{"formula": "Zr₂HfN₃", "sg": "I4/mmm", "xc": "SevenNet-0 (machine-learned potential)", "remark": "without LO-TO splitting", "ω_max(Γ) [cm^-1]": 444}
{"formula": "InTe", "sg": "P6₃/mmc", "experiment": "InTe (P63/mmc): band gap = 2.1 eV (film, 1 layer, scanning tunnelling spectroscopy)", "xc": "HSEsol", "calculated Eg^dir [eV]": 0.807}
{"formula": "PtCo₅Ti₄", "sg": "P4/mmm", "case": "under biaxial strain of +1% in the (001) plane", "xc": "DFT (PBE)", "remark": "doubtful", "ΔE vs. the undeformed cell [meV atom⁻¹]": 2.240}
{"formula": "Mn₂BaAs₂", "sg": "I4/mmm", "xc": "DFT (PBEsol)", "remark": "doubtful", "D(E) averaged from about 0.2 eV below to about 0.2 eV above EF [states/eV per atom]": 0.205}
{"formula": "Bi₂O₂Te", "sg": "I4/mmm", "case": "at the lattice parameters of Bi₂O₂Se", "xc": "CHGNet 0.3.0 (machine-learned potential)", "remark": "without LO-TO splitting", "ω_max(Γ) [cm^-1]": 349}
{"formula": "AlNbTe4", "sg": "I222", "case": "+4.5% shear strain between [010] and [001]", "xc": "rev-vdW-DF2", "ΔE vs. the undeformed cell [meV atom⁻¹]": 1.845, "σ_shear [GPa]": 0.379}
{"formula": "TiGeO₄", "sg": "P-4m2", "case": "at p = 4 GPa", "xc": "DFT (PBE)", "volume strain εV [%]": -3.523}
{"formula": "ordered Ba₀.₅Ca₀.₅ZrO₃", "sg": "P4/mmm", "xc": "SevenNet-l3i5 (machine-learned potential)", "elastic tensor component C44 [GPa]": 44.72, "isotropic Poisson ratio (VRH)": 0.297, "speed of sound (longitudinal, polycrystalline) [km/s]": 6.973, "transverse elastic wave velocity in the polycrystal [km/s]": 3.744, "elastic Debye temperature θD [K]": 505.8}